Computed values

CaYH4 in P4/mmm, tetragonal (reaction: release_H2) was studied in the RPA on a reaction (on r2SCAN's orbitals), where its ΔE_RPA for H2 evolution equals 1.63 eV per molecule.

Ti3Mo2Mn4Al3C6 in Cmcm, orthorhombic was studied in GGA-PBEsol, where its total magnetic moment per atom equals 0.00 μB per atom.

Within GGA-PBEsol, CaMn4C3 in P4/mmm, tetragonal is found to have a maximum on-site magnetic moment of 0.57 μB, a spontaneous magnetization of 0.00 T, a Fermi-level spin polarization magnitude of 0.00 % and a ferromagnetic stabilization energy relative to the lowest competing magnetic order of -40 meV per magnetic atom.

CsSeO2F in Pnma, orthorhombic was studied in r²SCAN, where its formation enthalpy equals -1.68 eV per atom.

Zn2Fe7O12 in C2/m, monoclinic was studied in r2SCAN+U, where its formation enthalpy equals -1.68 eV per atom.

TlFeO(CO3) in P-1, triclinic was studied in r2SCAN+U, where its total magnetic moment per atom equals 0.00 μB per atom.

digallium selenide in P-1, triclinic was studied in r2SCAN+rVV10, where its total magnetic moment per atom equals 0.00 μB per atom.

L21 Fe2TiSn was studied in r²SCAN, where its cell volume per atom equals 14.4 Å³ per atom. As measured, Fe2TiSn (Fm-3m) has a volume of 13.96 Å³/atom (diffraction).

Within r2SCAN+U, Cu4Cd4MnFe3Sn4O20 in Pmm2, orthorhombic is found to have a shear modulus of 44 GPa and a Young's modulus of 120 GPa.

Within HSE, BeSc2SiO6 in P21/c, monoclinic is found to have a calculated energy gap of 6.53 eV.

Within r²SCAN, K5CdP2I in P63/mmc is found to have a calculated lowest direct bandgap of 1.38 eV.

Within r²SCAN, Mg2FeRuO6 in R3 is found to have a density of 4.84 g cm⁻³ and a cohesive energy of the solid of 5.13 eV per atom.

PtAlNbO6 in P312, trigonal was studied in r²SCAN, where its total magnetic moment per atom equals 0.00 μB per atom.

Within r²SCAN, IrSiO4 in Pmma is found to have a cell volume per atom of 11.8 Å³ per atom.

NiInC in P3m1, trigonal was studied in r²SCAN, where its calculated energy gap equals 0.00 eV.

FeNiSb in F-43m was studied in r²SCAN, where its formation enthalpy equals -0.06 eV per atom.